Calculated properties

Within DFT (PBEsol), magnesium orthogermanate [I$\bar{4}$2m, tetragonal] is found to have a calculated energy gap of 3.41 eV. As measured, Mg2GeO4 (spinel, Fd-3m) has an optical gap of 5.1 eV (film, spectroscopic ellipsometry).
ZnAgRbS$_2$ [C2/c, monoclinic] (in the unit cell of RbNaZnS$_2$) was studied in DFT (r2SCAN), where its calculated energy gap equals 1.48 eV. Experimentally, unstrained ZnAgRbS2 (alloy, I4/mmm) has a band gap of 2.05 eV (UV-vis diffuse reflectance).
CuAl2-type In$_2$Ag (at 2 GPa) was studied in hybrid DFT (HSE06), where its calculated energy gap equals 0.00 eV. When In2Ag (C16, I4/mcm) at ambient pressure is measured, the band gap is 0 eV (a metal, no gap).
Al$_2$CdGeSbAs$_3$ [Cm, monoclinic] was studied in GW (G₀W₀@HSE06), where its calculated energy gap equals 1.63 eV.
TiNbCN [P21/m] was studied in DFT (LDA), where its calculated energy gap equals 0.00 eV.
Within HSE06+D3(BJ), ZnN$_6$ [P2$_1$/c, monoclinic] (biaxially strained by +2% in the (001) plane, cell otherwise fixed) is found to have a calculated energy gap of 4.97 eV.
Within DFT (LDA), Na6Ga2As3P [Cm] (on the lattice of Na6Al2As3P) is found to have a calculated energy gap of 0.86 eV.
Within hybrid DFT (HSE06), PdZr$_2$Sb$_3$ [P$\bar{4}$m2, tetragonal] (biaxially strained by +1.5% in the (001) plane) is found to have a calculated energy gap of 0.00 eV.
Within r2SCAN+D3(BJ)+SOC, silver(III) fluoride [P6$_3$22, hexagonal] is found to have a calculated energy gap of 0.00 eV.
ScLu$_3$S$_4$F$_4$ [I4mm, tetragonal] was studied in PBE0+SOC, where its calculated energy gap equals 2.66 eV.
Within PBEsol+U, ScYSi [I4/mmm, tetragonal] is found to have a calculated energy gap of 0.00 eV.
Within BEEF-vdW, Pt$_3$SnS$_8$ [C2/m, monoclinic] (remark: doubtful: it relaxed to a cell whose proportions differ from the given one's by over 8%) is found to have a calculated energy gap of 1.19 eV.